DFT results

At the PBE+D3(BJ) level, a two-dimensional crystal of SbAsI$_{6}$ [R3] (2 layers) shows a calculated band gap E$_{g}$ of 1.97 eV.
At the HSE06 level, the (110) face of NaCl-type barium telluride (5.0 Å film) shows a calculated band gap E$_{g}$ of 3.14 eV.
At the RPBE level, CoRh$_{2}$Ir [Pmm2] shows a calculated band gap E$_{g}$ of 0.00 eV.
According to PBE, AlGaZnO$_{4}$ [Cm] has a calculated band gap E$_{g}$ of 1.97 eV.
At the PBE0@PBE level, the (010) surface of HfZrO4 [P21/m] (3.6 Å film) shows a calculated band gap E$_{g}$ of 6.21 eV.
According to PBEsol, the (001) surface of NiB [Cmcm] (4.5 Å film) has a calculated band gap E$_{g}$ of 0.00 eV. Experimentally, bulk NiB (Cmcm) has a band gap of 0 eV (metallic, no gap).
At the PBE level, the (11$\bar{2}$0) face of TaNbP$_{2}$ [P$\bar{6}$m2] (4.9 Å film) shows a calculated band gap E$_{g}$ of 0.00 eV.
According to HSE06@PBE, PbHfS$_{3}$ [Pnma] has a calculated band gap E$_{g}$ of 2.40 eV.
At the LDA level, Cu$_{3}$TaSe$_{2}$S$_{2}$ [Cmm2] shows a calculated band gap E$_{g}$ of 1.64 eV.
According to PBE+U, olivine lithium iron arsenate [Pnma] (remark: not the ground state) has a calculated band gap E$_{g}$ of 1.20 eV.
According to PBEsol, the (010) surface of Ni4GeSi [Pmn21] (10.0 Å film) has a calculated band gap E$_{g}$ of 0.00 eV.
At the GW (G₀W₀@PBE) level, NaSrP [P-62m] shows a calculated band gap E$_{g}$ of 2.15 eV.
At the r²SCAN level, Ba$_{2}$PbZr$_{2}$TiO$_{9}$ [P3m1] shows a calculated band gap E$_{g}$ of 2.99 eV.
At the rev-vdW-DF2 level, the (001) surface of orthorhombic BaCl2 [Pnma] (4.7 Å film) shows a calculated band gap E$_{g}$ of 5.54 eV.
At the HSE06@PBE level, the (11-20) surface of NaInS2 [R-3m] (5.7 Å film) shows a calculated band gap E$_{g}$ of 2.43 eV. As measured, bulk NaInS2 (R-3m) has a band gap of 2.3 eV.
According to HSE06, a two-dimensional crystal of 1T-SnSSe (4 layers) has a calculated band gap E$_{g}$ of 1.22 eV. Experimentally, SnSSe (alloy, P-3m1) has a band gap of 1.59 eV (nanostructure, diffuse reflectance).